According to HSE06+D3, a sheet of PbCdI4 (space group C2/m) (2 layers) has a calculated minimum vertical band gap of 3.262 eV and a hole effective mass (harmonic mean over directions) of 0.824 m0.

At the r2SCAN meta-GGA level, the (11-20) facet of Cs2K2HgSb2 (space group R-3m) (12.2 Å thick) shows a calculated minimum vertical band gap of 0.983 eV.

At the HSE06 hybrid DFT level, the (11-20) surface of Sr2AsI (space group R-3m) (4.6 Å film) shows a calculated minimum vertical band gap of 1.864 eV.

According to HSE12, the (11-20) facet of Ce2N2Se (space group P-3m1) (3.9 Å thick) has a calculated minimum vertical band gap of 2.984 eV.

At the HSE12s level, the (100) facet of CsMgBi (space group P4/nmm) (5.0 Å thick) shows a calculated minimum vertical band gap of 1.295 eV.

At the HSE06 hybrid DFT level, the (10-11) facet of Li2CaAg2P2 (space group R-3m) (10.9 Å thick) shows a calculated minimum vertical band gap of 0.901 eV.

According to HSE06 hybrid DFT, the (100) facet of In3Ga2As3Sb2 (space group Imm2) (6.5 Å thick) has a calculated minimum vertical band gap of 0.890 eV.

According to HSE06 hybrid DFT, the (010) facet of AgZnGaS3 (space group Cm) (9.5 Å thick) has a calculated minimum vertical band gap of 2.897 eV.

At the HSE06 hybrid DFT level, In3Ga2P2As3 (space group Cm) shows a calculated minimum vertical band gap of 0.955 eV.

At the HISS level, BaCaCdAs2 (space group Cmc21) shows a calculated minimum vertical band gap of 1.613 eV and a hole effective mass (harmonic mean over directions) of 0.314 m0.

At the HISS level, the (010) surface of MgCd2STe2 (space group Imm2) (13.2 Å film) shows a calculated minimum vertical band gap of 2.596 eV.

According to HSE12s, the (001) surface of Ba5P4 (space group Cmce) (16.7 Å film) has a calculated minimum vertical band gap of 1.217 eV.

At the TASK level, SrMgSe2 (space group R-3m) shows a calculated minimum vertical band gap of 4.548 eV.

At the WC level, the (11-20) facet of MgBe2P2 (space group P-3m1) (10.9 Å thick) shows a calculated minimum vertical band gap of 1.496 eV.

At the GW (G0W0 from r2SCAN) level, ScAl5N6 (space group P31m) shows a calculated minimum vertical band gap of 5.577 eV.

According to r2SCAN meta-GGA, VTe2H (space group R3m) has a calculated minimum vertical band gap of 1.320 eV.

At the N12-SX level, the (100) facet of MgHg4STe4 (space group I-4m2) (4.5 Å thick) shows a calculated minimum vertical band gap of 1.550 eV.

According to HSE06 hybrid DFT, the (11-20) facet of AlSnO3 (space group P-31m) (5.0 Å thick) has a calculated minimum vertical band gap of 3.940 eV.

At the DFT (PBEsol) level, the (001) surface of KMnO4 (space group Pnma) (11.1 Å film) shows a calculated minimum vertical band gap of 1.977 eV.

At the HSE06 hybrid DFT level, the (110) surface of Rb3TaSe2Po2 (space group Fmm2) (12.7 Å film) shows a calculated minimum vertical band gap of 2.268 eV.

According to HISS, In4PAs3 (space group Pmn21) has a calculated minimum vertical band gap of 0.903 eV.

At the DFT-LDA level, the (11-20) facet of Rb2LiRhH6 (space group P-3m1) (11.8 Å thick) shows a calculated minimum vertical band gap of 2.558 eV.

At the r2SCAN meta-GGA level, the (010) facet of K2CaSn2S4 (space group C2/m) (4.0 Å thick) shows a calculated minimum vertical band gap of 1.723 eV.

At the HSE12+SOC level, the (010) surface of Pb3SnSSe3 (space group Cm) (10.6 Å film) shows a calculated minimum vertical band gap of 1.233 eV.

At the HSE06 hybrid DFT level, the (010) facet of Ag2HgGeS3Se (space group Cm) (15.9 Å thick) shows a calculated minimum vertical band gap of 1.688 eV.

According to HSE06 hybrid DFT, the (010) facet of GaO (space group Immm) (6.0 Å thick) has a calculated minimum vertical band gap of 3.184 eV.

According to HISS, the (10-10) surface of Ga6P5As (space group P31m) (17.4 Å film) has a calculated minimum vertical band gap of 2.504 eV.

According to HSE06 hybrid DFT, the (11-20) facet of MgZn3Te4 (space group P3m1) (4.3 Å thick) has a calculated minimum vertical band gap of 3.604 eV. Experiment gives bulk MgZn3Te4 (alloy, F-43m) a band gap of 2.4 eV (UV-vis-NIR transmittance).

At the DFT-LDA level, a sheet of BiSb3Te6 (space group Pm) (2 layers) shows a calculated minimum vertical band gap of 0.438 eV. As measured, bulk BiSb3Te6 (alloy, R-3m) has a band gap of 0.17 eV (FTIR absorption edge).

At the TM level, the (11-20) facet of Cd5S4Se (space group R-3m) (7.7 Å thick) shows a calculated minimum vertical band gap of 0.412 eV.

At the HISS level, the (11-20) surface of Y2PdAs2 (space group P63mc) (6.4 Å film) shows a calculated minimum vertical band gap of 0.545 eV.

At the HSE06 hybrid DFT level, the (010) facet of baddeleyite-type TiO2 (4.9 Å thick) shows a calculated minimum vertical band gap of 4.448 eV. Measurements on bulk TiO2 (anatase, I41/amd) find a smallest direct gap of 3.98 eV (experiment quoted from earlier work).